First-principles data

Crystal & Symmetry & Method & Average volume per atom [Å^3/atom] & expt. \\
\hline
LiAlSi & F$\bar{4}$3m, #216 & r2SCAN meta-GGA & 17.2 & volume 17.38 Å³/atom (diffraction) \\
ZrCuAu$_2$ & Fm$\bar{3}$m, #225 & r2SCAN meta-GGA & 17.2 & - \\
Na3La2Th & P-3m1 & r2SCAN meta-GGA & 36.4 & - \\
Na$_2$ErCl$_4$F & Immm, #71 & r2SCAN meta-GGA & 27.7 & - \\
Sr$_2$Ir$_5$B$_4$ & Fmmm, #69 & r2SCAN meta-GGA & 14.4 & - \\
Re3As7 & Im-3m & r2SCAN meta-GGA & 17.0 & volume 16.54 Å³/atom (diffraction) \\
ordered Cs$_{0.5}$Li$_{0.5}$ScO$_2$ & R3m, #160 & r2SCAN meta-GGA & 13.6 & - \\
TlCdI3 & Pnma & r2SCAN+rVV10 & 36.0 & - \\
La$_3$Rh$_4$As$_4$ & Pmmm, #47 & r2SCAN meta-GGA & 20.3 & - \\
Ba$_2$IrPt$_2$ & Cmce, #64 & r2SCAN meta-GGA & 25.1 & - \\
Ca4LaO5 & I4/m & r2SCAN meta-GGA & 14.5 & - \\
RhSn2 & Cmce & r2SCAN meta-GGA & 20.5 & RhSn2 (I4/mcm): volume 19.37 Å³/atom (diffraction) \\
PbTaF9 & C2/c & optB86b-vdW & 14.6 & - \\
RbAu(IO$_3$)$_4$ & C2, #5 & r2SCAN meta-GGA & 16.7 & volume 16.34 Å³/atom (293 K, diffraction) \\
Y$_5$Pd$_2$Tl & I4/mcm, #140 & r2SCAN meta-GGA & 26.1 & - \\
NaNi$_3$O$_6$ & Cmcm, #63 & r2SCAN+U & 11.5 & - \\
Tb$_5$Ni$_2$Sb & I4/mcm, #140 & r2SCAN meta-GGA & 24.3 & - \\
LaBSe$_3$ & P2$_1$/c, #14 & r2SCAN+rVV10 & 23.9 & - \\
strontium carbodiimide & I4/mcm, #140 & r2SCAN meta-GGA & 14.0 & SrCN2 (R-3m): volume 17.12 Å³/atom (293 K, diffraction) \\
NaCa$_2$PdH$_5$ & I4/mcm, #140 & r2SCAN meta-GGA & 13.0 & - \\
La$_2$Rh$_3$Si$_5$ & Ibam, #72 & r2SCAN meta-GGA & 17.5 & - \\
Pb$_2$BiO$_2$(PO$_4$) & Pnma, #62 & r2SCAN meta-GGA & 16.3 & - \\
Th$_3$RuSb$_3$ & I$\bar{4}$m2, #119 & DFT-LDA & 28.1 & - \\
ordered NpSb$_{0.5}$As$_{0.5}$ & R$\bar{3}$m, #166 & r2SCAN meta-GGA & 29.1 & - \\